First-principles data

MEAM (force field) run on MnFeCo3Ni3 [P4mm] finished: volume = 11.2 Å³/atom
PBE+D3 run on Cd2SSe [R3m], +0.5% biaxial strain in the (0001) plane finished: volume = 27.4 Å³/atom
PBE run on gadolinium aluminum oxide GdAlO3 [R-3c], +2% uniaxial strain along [1-100] (remark: doubtful: the cells may differ in a second way, such as a distortion that only some of them made, so their differences needn't come from the stated change) finished: volume = 10.7 Å³/atom; vs measured: unstrained GdAlO3 (Pnma): volume = 10.38 Å³/atom (295 K, diffraction)
PBEsol run on alpha-Ga2O3 [R-3c], +2% uniaxial strain along [0001] finished: volume = 9.8 Å³/atom; vs measured: unstrained Ga2O3 (C2/m): volume = 10.44 Å³/atom (273 K, diffraction)